PBE0 predicts that W (space group Im-3m) has an isotropic shear modulus of 187 GPa, an isotropic Young's modulus of 474 GPa, an isotropic Poisson's ratio of 0.266, an elastic constant C11 of 597 GPa, an elastic constant C12 of 208 GPa and an elastic constant C13 of 208 GPa. As measured, W (Im-3m) has a shear modulus of 150 GPa, a Young's modulus of 407 GPa (bcc, 298 K), a Poisson's ratio of 0.28 (polycrystal, 295 K), a C11 of 517 GPa (single crystal, 298 K) and a C12 of 204.53 GPa (bcc, single crystal, 300 K).
B3LYP gives YCd$_{4}$O(BO$_{3}$)$_{3}$ (space group Cm, No. 8) (structure from r2SCAN relaxation) a computed band gap of 4.09 eV.
HSE06+D3 predicts that rock-salt rubidium fluoride (space group Fm$\bar{3}$m, No. 225) has a TO phonon at Γ of 165 cm⁻¹. Experimentally, it has a zone-centre TO phonon of 156 cm⁻¹ (infrared reflectivity oscillator fit).
r²SCAN0 gives rutile-type ruthenium(IV) oxide a computed least direct gap of 2.10 eV.
BLYP predicts that Sc5Pb3 (space group P63/mcm) has a formation energy of -0.43 eV/atom. Experiment gives Sc5Pb3 (P63/mcm) a formation enthalpy of -0.6353 eV/atom (high-temperature direct synthesis calorimetry).
rVV10 predicts that beta-lithium gallium oxide has a bulk modulus of 90 GPa.
DD-r²SCANH with spin-orbit coupling gives Li$_{2}$In$_{2}$GeS$_{6}$ (space group Cc, No. 9) (structure from r2SCAN relaxation) a computed band gap of 3.79 eV. In experiments on it, the band gap is 3.45 eV.
vdW-DF3-opt2 predicts that NdVO$_{4}$ (neodymium vanadate) (space group I4$_{1}$/amd, No. 141) (remark: 4f levels left out) has a computed band gap of 2.91 eV. Experimentally, it has an optical gap of 3.72 eV (at room temperature, by reflectance and optical absorption, on a single crystal).
DFT (PBEsol) predicts that ZrO$_{2}$ (zirconium dioxide) (space group P4$_{2}$/nmc, No. 137) has a formation energy of -3.50 eV/atom. Experiment gives ZrO2 (α, P21/c) a formation enthalpy of -1097.5 kJ/mol (298 K).
r²SCAN+D3 gives alpha-VIr (space group Cmmm, No. 65) a lattice constant a of 5.720 Å, a lattice constant b of 6.694 Å and a lattice constant c of 2.797 Å. As measured, it has a = 5.791, b = 6.756, c = 2.796 Å (diffraction, on the paper's own axes).
r²SCANh predicts that K4Nb6O17 (space group Pna21) has a formation energy of -2.82 eV/atom.
revTPSS gives C54 TiSi2 (space group Fddd) a lattice constant a of 4.755 Å, a lattice constant b of 8.151 Å and a lattice constant c of 8.524 Å. Measurements on it find a = 4.8, b = 8.268, c = 8.552 Å (diffraction, on the paper's own axes).
vdW-DF-cx gives yttrium gallium garnet (Y$_{3}$Ga$_{5}$O$_{12}$) a formation energy of -2.68 eV/atom.
revPBE gives AgTaO$_{3}$ (silver tantalate) (space group R3c, No. 161) a computed band gap of 2.24 eV.
revPBE+D3 gives antifluorite dipotassium oxide (space group Fm$\bar{3}$m, No. 225) a lattice constant a of 6.398 Å. When it is measured, a = 6.449 Å (antifluorite).
PBE+D3 predicts that Sr$_{2}$Si$_{5}$N$_{8}$ (space group Pmn2$_{1}$, No. 31) has a lattice constant a of 5.708 Å, a lattice constant b of 6.816 Å and a lattice constant c of 9.348 Å.
r²SCAN+D4 predicts that KEuPSe$_{4}$ (space group P2$_{1}$/m, No. 11) has a magnetic moment of 1.00 μB/atom.
DFT (r2SCAN) predicts that RbCuZrS$_{3}$ (space group Cmcm, No. 63) has a formation energy of -1.49 eV/atom.
TASK gives chalcopyrite CuGaTe2 (space group I-42d) (on the r2SCAN+rVV10 structure) a computed least direct gap of 1.19 eV. Measurements on CuGaTe2 (I-42d) find a band gap of 1.24 eV (chalcopyrite, direct).
r²SCAN+rVV10, corrected for spin-orbit coupling gives BaAg$_{2}$SnS$_{4}$ (space group I222, No. 23) a formation energy of -0.93 eV/atom.
r²SCAN0 gives AlOCl (aluminium oxychloride) (space group Pmmn, No. 59) a lattice constant a of 3.132 Å, a lattice constant b of 3.597 Å and a lattice constant c of 8.076 Å. When it is measured, a = 3.61, b = 3.62, c = 7.67 Å (diffraction, on the paper's own axes).
r²SCANh gives Ca3Al2Si3O12 (space group Ia-3d) a lattice constant a of 11.821 Å. In the lab, Ca3Al2Si3O12 (Ia-3d) shows a = 11.851 Å (garnet, 298 K, X-ray diffraction).
RPBE gives KSb$_{5}$S$_{8}$ (space group Pc, No. 7) (remark: it relaxed far from the starting structure) a volume of 37.9 Å³/atom.
r²SCAN+D3 predicts that SrCd2Sb2 (space group P-3m1) has a volume of 30.1 Å³/atom. Experiment gives it a volume of 30.04 Å³/atom (diffraction).
MS2 gives K2AgVS4 (space group Fddd) a formation energy of -1.00 eV/atom.
r²SCAN with its own U and V gives spinel ZnFe2O4 (space group Fd-3m) (on the r2SCAN+U structure) a spin moment of Fe of 4.06 μB. As measured, it has an ordered moment of 4 μB (spinel, for Fe, extrapolated to 0 K).
PET-MAD (a learned potential that was trained on r²SCAN), at its own relaxed structure and not DFT's predicts that alpha-MoO3 (space group Pnma) has a formation energy of -2.03 eV/atom. Measurements on it find a formation enthalpy of -745.2 kJ/mol (molybdite, 298.15 K).
HSE06 with spin-orbit coupling gives beta-cadmium tellurite (space group Pnma, No. 62) (structure from r2SCAN relaxation) a computed least direct gap of 3.90 eV.
G0W0 from PBE predicts that RbSb (space group P2$_{1}$2$_{1}$2$_{1}$, No. 19) (geometry optimized at the r²SCAN+rVV10 level) has a computed band gap of 1.24 eV. In experiments on it, the band gap is 0.88 eV.
r²SCAN+rVV10 with independent particles and HSE06's gap, where absorption reaches 1 per μm predicts that B2 cesium chloride (geometry optimized at the r²SCAN+rVV10 level) has a computed optical gap of 6.68 eV. Measurements on it find a band gap of 8.0 eV.
optB86b-vdW gives vanadium aluminum carbide MAX phase a volume of 11.8 Å³/atom.
BEEF-vdW gives WB4 (space group P63/mmc) a volume of 8.3 Å³/atom.